DFT results

| compound | symmetry | system | method | remark | result | experiment |
|---|---|---|---|---|---|---|
| NaBaSb (sodium barium antimonide) | F-43m | - | GGA-PBEsol | without LO-TO splitting | highest zone-center phonon 129 cm-1 | - |
| V5TaIr2 intermetallic | P-4m2 | - | r²SCAN | - | density 12.08 g/cm³; mean distance to the nearest neighbour 2.477 Å; lattice constant a 4.811 Å; lattice constant c 4.872 Å; mean distance from the V site to its 14 nearest neighbours 2.806 Å | - |
| ZrO2 | P42/nmc | +1.5% shear strain between [100] and [001] | r2SCAN+D3(BJ) | - | energy relative to the unstrained cell 0.269 meV/atom; shear stress 0.508 GPa | - |
| K2SrNi2S4 | C2/m | - | GGA-PBEsol | - | magnetic moment 0.3 μB/atom | - |
| ordered Si1.5Ge0.5C3 | Cm | under biaxial strain of +0.75% in the (100) plane | PET-MAD-S 1.6 (machine-learned potential) | - | lowest optical phonon at the zone centre (negative if imaginary) 182.3 cm⁻¹ | - |
| Cs2SeI4 | I4/mmm | under biaxial strain of -1.2% in the (001) plane | r²SCAN | without LO-TO splitting | highest zone-center phonon 139 cm-1 | - |
| rhombohedral Bi2Te3 | R-3m | at 3 GPa | PET-OMAD-S+D3(BJ) (machine-learned potential) | - | volume 30 Å³/atom | Bi2Te3 (R-3m) at ambient pressure: volume = 33.87 Å³/atom (diffraction) |
| Tl4IrO4 (thallium iridium oxide) | C2/m | - | optB86b-vdW | - | density of states within about 0.2 eV of the Fermi level 0.431 states/eV per atom; spin polarisation near the Fermi level -34.78 %; largest spin moment on one atom 1.417 μB | - |
| YHfCu intermetallic | P4/nmm | - | r2SCAN+D3(BJ) | - | formation energy -0.1 eV/atom | - |
| Os6AlSi (osmium aluminum silicide) | P4/mmm | lattice fixed to that of Ni6AlSi | HSE | - | lowest optical phonon at the zone centre (negative if imaginary) -90.99 cm⁻¹ | - |
| Ca3AuN (calcium gold nitride) | Pm-3m | [001] axis strained uniaxially by +1.2% | HSE | - | volume 23 Å³/atom | unstrained Ca3AuN (Pm-3m): volume = 22.42 Å³/atom (diffraction) |
| ZrRhPtAu intermetallic | Pmmm | - | GGA-PBEsol | - | elastic Debye temperature 346.5 K | - |
| AlAsTe2 | R3m | - | GGA-PBEsol | - | density 5.881 g/cm³; mean distance to the nearest neighbour 2.819 Å; lattice constant a 3.934 Å; lattice constant c 22.57 Å; mean distance from the Al site to its 6 nearest neighbours 2.931 Å | - |
| TaPd2 | Immm | -2.25% biaxial strain in the (100) plane | GGA-PBEsol | without LO-TO splitting | highest zone-center phonon 227 cm-1 | - |
| Sc2YN3 (scandium yttrium nitride) | P2_1/m | - | r²SCAN | - | mean distance from the Y site to its 6 nearest neighbours 2.379 Å | - |
| HgZnSSe | R3m | -1.5% biaxial strain in the (0001) plane | HSE | - | theoretical smallest direct gap 0.595 eV | - |
| FrAlS2 (francium aluminum sulfide) | C2/c | - | PET-MAD-S 1.6+D3(BJ) (machine-learned potential) | - | formation energy -1.6 eV/atom | - |
| Nb6Ga2C (niobium gallium carbide) | P4/mmm | - | r²SCAN | without LO-TO splitting | highest zone-center phonon 693 cm-1 | - |
| Be2AuGaSe4 (beryllium gold gallium selenide) | I-42m | - | MACE-MPA-0+D3(BJ) (machine-learned potential) | - | bulk modulus 73 GPa | - |
| NiWF6 (nickel tungsten fluoride) | R-3 | - | PET-OMat-S (machine-learned potential) | - | lowest optical phonon at the zone centre (negative if imaginary) 101.7 cm⁻¹ | - |
| Ca2CdZnSe4 (calcium cadmium zinc selenide) | Amm2 | - | r2SCAN+D4 | - | electron effective mass 0.22 m_e | - |
| Ga2Cs2BrCl5 | P1 | under biaxial strain of +1% in the (001) plane | GGA-PBEsol | - | static dielectric constant 6 | - |
| InGaAlSb3 (indium gallium aluminum antimonide) | Cm | - | AM05 | doubtful: it includes the strain energy of another functional's geometry | formation energy -0.1 eV/atom | - |
| VNbMoP3 (vanadium niobium molybdenum phosphide) | R3 | under biaxial strain of -1.6% in the (0001) plane | SOGGA | - | volume 14 Å³/atom | - |
| CrNi4 | I4/m | - | GGA-PBEsol | - | elastic constant C33 346.9 GPa; elastic constant C44 171.2 GPa; Poisson's ratio (Hill average) 0.297; longitudinal speed of sound in a polycrystal 6.688 km/s; transverse speed of sound in a polycrystal 3.593 km/s; elastic Debye temperature 546.9 K | - |
| Ge4Si3C | P3m1 | - | GGA-PBEsol | without LO-TO splitting | highest zone-center phonon 617 cm-1 | - |
| wolframite TaInO4 | P2/c | [010] axis strained uniaxially by +0.5% | GGA-PBEsol | without LO-TO splitting | highest zone-center phonon 800 cm-1 | unstrained TaInO4 (P2/c): highest zone-centre phonon = 829 cm⁻¹ (powder, Raman scattering) |
| TiTe (titanium telluride) | Pnma | - | TPSS | doubtful: it includes the strain energy of another functional's geometry | formation energy -0.7 eV/atom | - |
| KAgO2 (potassium silver oxide) | Pmmm | - | r2SCAN0 | - | theoretical band gap 3.3 eV | - |
| WRu3Al2 intermetallic | P4/mmm | - | optB88-vdW | - | volume 14 Å³/atom | - |
| Al4InAs2Sb3 | Cm | [010] axis strained uniaxially by -1% | GGA-PBEsol | - | volume 27 Å³/atom | - |
| NbSiC2 | P6_3mc | - | HSE | doubtful: it includes the strain energy of another functional's geometry | formation energy 0.1 eV/atom | - |